Computed values

At the r2SCAN level, Zr2PdAu [Fm-3m] shows a volume of 19 Å³/atom. According to PBEsol, Y3PS2 [P-3m1, No. 164] has a lowest optical phonon at the zone centre (negative if imaginary) of 114.3 cm⁻¹, a resistivity from phonons at 300 K (in the basal plane) of 18.26 μΩ cm, a resistivity from phonons at 300 K (along c) of 18.00 μΩ cm, an electron-phonon coupling constant λ of 0.419 and an electrons' mean free path at 300 K of 7.510 nm. Experimentally, Ba2NH (R-3m) has a volume of 23.97 Å³/atom (293 K, diffraction). At the MACE-MPA-0 (machine-learned potential) level, barium nitride hydride [P-3m1, No. 164] shows a volume of 24 Å³/atom. According to N12, RuAl2 [I4/mmm] (+1.5% uniaxial strain along [001]) has a volume of 14 Å³/atom. At the optB86b-vdW level, Mg2NbPd3 [P4/mmm] shows a density of states within about 0.2 eV of the Fermi level of 0.413 states/eV per atom, a shear modulus (Hill average) of 58.47 GPa, a Young's modulus (Hill average) of 152.3 GPa, an elastic constant C11 of 219.5 GPa, an elastic constant C12 of 67.93 GPa and an elastic constant C13 of 107.3 GPa. According to r2SCAN, La2Pt4ZnAg3 [C222, No. 21] ((100)-plane biaxial strain: +1%) has a density of states within about 0.2 eV of the Fermi level of 0.328 states/eV per atom, an energy relative to the unstrained cell of 2.172 meV/atom and a mean in-plane stress, positive in tension of 1.667 GPa. At the HSE12 level, Hf4InAl [P-6m2, No. 187] shows a volume of 21 Å³/atom. According to r2SCAN+D3(BJ), Hf2TiTe6 [P-3m1] (-1% biaxial strain in the (0001) plane) has a strain normal to the (0001) plane of 0.506 %. According to OFR2, AgCuPbSiTe4 [I-4, No. 82] has a mean electron effective mass of 1.03 m_e. According to PBEsol, Pb2AlNbO6 [Fm-3m, No. 225] has a bulk modulus of 186 GPa. According to PBEsol, HfZrMn4 [F-43m] (+1% uniaxial strain along [110], other dimensions held) (remark: without LO-TO splitting) has a highest zone-center phonon frequency of 324 cm-1. At the r2SCAN level, SrTaP2O8 [C2/m, No. 12] ((001)-plane biaxial strain: +2%) shows a lowest optical phonon at the zone centre (negative if imaginary) of 45.58 cm⁻¹. At the HSE06 level, Mg2BN2I [C2/c, No. 15] (remark: without LO-TO splitting) shows a highest zone-center phonon frequency of 1726 cm-1. At the PBEsol level, CrNb [Pm-3m, No. 221] (remark: without LO-TO splitting) shows a highest zone-center phonon frequency of 279 cm-1. At the LAK level, LiTlZrF6 [P312] (-1.5% biaxial strain in the (0001) plane) shows a calculated smallest direct gap of 5.819 eV. According to HISS, Pd10ZnIn [C2/m, No. 12] has a density of states within about 0.4 eV of the Fermi level of 0.657 states/eV per atom. In experiments on MgSiP2 (chalcopyrite, I-42d), the density is 2.296 g/cm³ (X-ray). At the HSE06 level, MgSiP2 [Pna21] shows a density of 2.269 g/cm³, a mean distance to the nearest neighbour of 2.312 Å, a lattice constant a of 6.571 Å, a lattice constant b of 8.036 Å, a lattice constant c of 6.339 Å and a mean distance from the Mg site to its 4 nearest neighbours of 2.543 Å. At the PET-OMat-S (machine-learned potential) level, WCo3Al2 [P4/mmm] shows an elastic constant C44 of 159.2 GPa, a Poisson's ratio (Hill average) of 0.252, a longitudinal speed of sound in a polycrystal of 6.194 km/s, a transverse speed of sound in a polycrystal of 3.567 km/s and an elastic Debye temperature of 513.9 K. At the HSEsol level, Mg3Y [Pm-3m, No. 221] (remark: without LO-TO splitting) shows a highest zone-center phonon frequency of 230 cm-1. According to r2SCAN, NiPbO3 [R-3, No. 148] has a highest zone-centre vibration of the computed cell of 690.9 cm⁻¹. According to PBEsol, GaAl4N3As2 [R3m] has a calculated band gap of 0.0 eV. According to HSE06, Ga3P2Sb [P-4m2, No. 115] has a density of 4.727 g/cm³, a mean distance to the nearest neighbour of 2.449 Å, a lattice constant a of 4.025 Å, a lattice constant c of 17.04 Å and a mean distance from the Ga site to its 4 nearest neighbours of 2.466 Å. At the PBEsol level, Na3H2F [Immm] shows a mean electron effective mass of 0.52 m_e. At the PBEsol level, Cs2CdHgSb2 [P-6m2] (on the lattice of Rb2CdHgSb2) shows a density of states within about 0.2 eV of the Fermi level of 0.037 states/eV per atom. According to TASK, Sn2GeSi [R3m, No. 160] has a hole mass (harmonic mean over directions) of 0.063 m_e. At the r2SCAN level, Ca3Ga2As4 [C2/c] (remark: without LO-TO splitting) shows a highest zone-center phonon frequency of 263 cm-1. At the PBEsol level, MgHg2Zn3S6 [Cm, No. 8] shows a hole mass (harmonic mean over directions) of 0.360 m_e, a shear modulus (Hill average) of 23.43 GPa, a Young's modulus (Hill average) of 63.02 GPa, a Poisson's ratio (Hill average) of 0.345, a longitudinal speed of sound in a polycrystal of 4.356 km/s and a transverse speed of sound in a polycrystal of 2.121 km/s. At the r2SCAN+rVV10 level, Hf3ZrZn2In2 [I4mm, No. 107] shows a formation energy of -0.3 eV/atom. According to PBEsol, Hf2RhAu3 [P4mm] (+0.5% uniaxial strain along [110]) has a volume of 17 Å³/atom. At the PBEsol level, La4S2TeSeH4 [C2/m] (-1.5% biaxial strain in the (010) plane) (remark: without LO-TO splitting) shows a highest zone-center phonon frequency of 1110 cm-1. At the HSE06 level, Ba2Au3Si [Pmm2, No. 25] shows a volume of 28 Å³/atom. According to SevenNet-0 (machine-learned potential), CdIn2SnO6 [R3, No. 146] has a formation energy of -1.5 eV/atom.